Computed values

| crystal | symmetry | case | experiment | functional | net spin moment [μ_B/atom] |
|---|---|---|---|---|---|
| orthorhombic Co₂Cr₂K₃O₈ | Pmmn | - | - | DFT (r2SCAN) | 0.03 |
| L12 Fe₃Pt | Pm-3m | +2.4% isotropic strain within the (001) plane | unstrained Fe0.75Pt0.25 (Pm-3m): saturation moment per atom 2.15 μB | DFT (r2SCAN) | 2.30 |
| cubic CrO₆SnSr₂ | Fm-3m | - | - | r2SCAN+rVV10 | 0.20 |
| orthorhombic Co₅Ge₆HfNi | Cmm2 | uniaxially strained by +0.75% along [100] | - | DFT (PBEsol) | 0.04 |